Calculated properties

G₀W₀@r²SCAN run on InTlSe2 (I4/mcm), start: r²SCAN finished: lowest direct QP gap from one-shot GW starting from r2SCAN = 1.39 eV, lowest direct bandgap relative to the fundamental bandgap (one-shot GW from r2SCAN) = 0.00 eV; vs measured: smallest direct gap 1.36 eV (TlSe type, single crystal, forbidden direct transition, extrapolated to zero pressure, optical absorption)
G₀W₀@r²SCAN run on Ga2SrGeSiO8 (C2/c) finished: lowest direct QP gap from one-shot GW starting from r2SCAN = 6.68 eV, lowest direct bandgap relative to the fundamental bandgap (one-shot GW from r2SCAN) = 0.03 eV
G₀W₀@r²SCAN run on K2ZnSn (Cmcm), start: r²SCAN finished: lowest direct QP gap from one-shot GW starting from r2SCAN = 1.18 eV, lowest direct bandgap relative to the fundamental bandgap (one-shot GW from r2SCAN) = 0.34 eV
G₀W₀@r²SCAN run on TiCs4F10 (C2) finished: lowest direct QP gap from one-shot GW starting from r2SCAN = 6.03 eV, lowest direct bandgap relative to the fundamental bandgap (one-shot GW from r2SCAN) = 0.00 eV
G₀W₀@r²SCAN run on CuScS2 (P3m1) finished: lowest direct QP gap from one-shot GW starting from r2SCAN = 2.47 eV, lowest direct bandgap relative to the fundamental bandgap (one-shot GW from r2SCAN) = 0.75 eV; vs measured: smallest direct gap 2.3 eV (optical absorption)
G₀W₀@r²SCAN run on P3NO9 (Cc) finished: lowest direct QP gap from one-shot GW starting from r2SCAN = 5.69 eV, lowest direct bandgap relative to the fundamental bandgap (one-shot GW from r2SCAN) = 0.19 eV
G₀W₀@r²SCAN run on GeS2 (I-42d), start: r²SCAN finished: lowest direct QP gap from one-shot GW starting from r2SCAN = 5.00 eV, lowest direct bandgap relative to the fundamental bandgap (one-shot GW from r2SCAN) = 0.00 eV
G₀W₀@r²SCAN run on Ba2V3PF24 (R-3), start: r²SCAN finished: lowest direct QP gap from one-shot GW starting from r2SCAN = 8.12 eV, lowest direct bandgap relative to the fundamental bandgap (one-shot GW from r2SCAN) = 0.00 eV
G₀W₀@r²SCAN run on In4Ba6NOClF24 (Pm), start: r²SCAN finished: lowest direct QP gap from one-shot GW starting from r2SCAN = 4.14 eV, lowest direct bandgap relative to the fundamental bandgap (one-shot GW from r2SCAN) = 0.17 eV
G₀W₀@r²SCAN run on ScTmS3 (R3c) (remark: 4f levels left out) finished: lowest direct QP gap from one-shot GW starting from r2SCAN = 3.72 eV, lowest direct bandgap relative to the fundamental bandgap (one-shot GW from r2SCAN) = 0.16 eV
G₀W₀@r²SCAN run on WO3 (P6mm) finished: lowest direct QP gap from one-shot GW starting from r2SCAN = 4.18 eV, lowest direct bandgap relative to the fundamental bandgap (one-shot GW from r2SCAN) = 0.45 eV; vs measured: WO3 (P21/c): smallest direct gap 3.5 eV (direct optical gap, photoelectrochemical)
G₀W₀@r²SCAN run on RbLiN2O6 (P2_12_12_1), start: r²SCAN finished: lowest direct QP gap from one-shot GW starting from r2SCAN = 8.14 eV, lowest direct bandgap relative to the fundamental bandgap (one-shot GW from r2SCAN) = 0.00 eV